Computed values

Ag3Ga2 in C2/m, No. 12 by DFT-PBEsol -> electronic density of states near the Fermi level (within about 0.2 eV) 0.273 states/eV per atom
UO2H2 in R-3m, No. 166 by DFT (LDA) -> formation energy -1.6 eV per atom
S in P-1, No. 2, at 0.5 GPa by rev-vdW-DF2 -> mean atomic volume 25 Å³ per atom; vs observed: S (Fddd) at ambient pressure: volume 26.15 Å³/atom (293 K, diffraction)
ScTaO4 in P2_1, No. 4 by DFT-HSE06 -> calculated E_gap 4.7 eV